DFT results

When CuAlSe2 (R-3m) is calculated with HSEsol, the computed band gap is 1.80 eV. As measured, CuAlSe2 (I-42d) has a band gap of 2.61 eV (diffuse reflectance).
When Mn₂PBr (Cm) (ε_[100] = +2%, uniaxial) is calculated with GGA-PBEsol, the computed band gap is 0.00 eV.
When a two-dimensional structure of MoWTe₃S is calculated with HSE, the computed band gap is 1.44 eV.
When LaBiS3 (P3m1) (on the lattice of LaYS3) is calculated with GW (G0W0@PBE), the computed band gap is 2.06 eV.
When cubic CsPbI₃ is calculated with HSE06@PBE, the computed band gap is 1.73 eV.
We ran HSE06@PBE on Bi2Te3 (R-3m) (-1.6% biaxial strain in the (0001) plane) and found that its computed band gap is 0.62 eV. As measured, unstrained Bi2Te3 (tetradymite-type, R-3m) has a band gap of 0.13 eV (300 K).
When ScSnGeSbSe₅ (P3m1) is calculated with r2SCAN0, the computed band gap is 1.52 eV.
When ScAlN2 (R3m) is calculated with GGA-PBEsol, the computed band gap is 2.95 eV.
We ran GGA-PBEsol on Mg₂CuZnO₄ (P4mm) and found that its computed band gap is 0.00 eV.
When Al₂AsP (P4̄m2) (ε_[110] = -1.5%, uniaxial) is calculated with PBE+D3(BJ), the computed band gap is 1.17 eV.
When WNbSe₄ (P6̄m2) is calculated with r2SCAN+rVV10, the computed band gap is 0.00 eV.
When alpha-quartz GeO2 (P3221) (+3% biaxial strain in the (0001) plane) is calculated with GW (G0W0@PBEsol), the computed band gap is 5.91 eV. Experimentally, unstrained GeO2 (hexagonal, quartz type, P3121) has a band gap of 6.6 eV.